First-principles data

With DFT (LDA), we obtain for the (110) face of PtNiSi₂ (space group No. 26) (slab thickness = 8.8 Å) a WF of 4.96 eV.

Calculations on the (100) surface of CeIr2P2 (space group P4/nmm) (8.2 Å film) with DFT-PBEsol yield a specific surface energy of 1.52 J m⁻².

Calculations on Cs substituting for K in KIn4 (space group I4/mmm) (1 in 5) with DFT-PBE yield an a-axis length of 4.984 Å, a unit-cell edge length c of 12.96 Å, an avg. dopant–NN distance (16 neighbors) of 3.967 Å and a relative variation of the volume per atom of 1.548 %.

With DFT (LDA), we obtain for a Vac_S (q = 0) center (site 2 of 3) in ordered SnS₁.₂₅Se₀.₇₅ (space group No. 8) (24-atom cell, chemical potentials of the pure elements) (remark: doubtful: it includes the strain energy of another functional's geometry) a formation energy of 1.83 eV.

In experiments on In0.75Ga0.25P (P63mc), the band gap is 1.6 eV (nanostructure, 10 K, photoluminescence assigned to band-to-band emission). Calculations on a neutral P-on-Ga antisite in In3GaP4 (space group Amm2) (32-atom cell) with HSE06@PBE yield a computed largest gap near E_F of 0.602 eV and a computed energy gap between occupied and unoccupied states of 0.602 eV.

With DFT-PBEsol, we obtain for La3Y3TaNbO14 (space group P1) a heat of formation of -3.48 eV/atom.

Calculations on a Vac_Sn (q = 0) center (site 2 of 2) in a sheet of Sn₃PbO₄ (periodic cell with 32 atoms) with r²SCAN+rVV10 (remark: doubtful) yield a valence band maximum below the vacuum level of 5.57 eV.

Calculations on Na₃BSeS₂ (space group No. 15) with DFT-r2SCAN yield a mean nearest-neighbor distance d_NN(S) of 1.820 Å and a mean nearest-neighbor distance d_NN(Se) of 2.024 Å.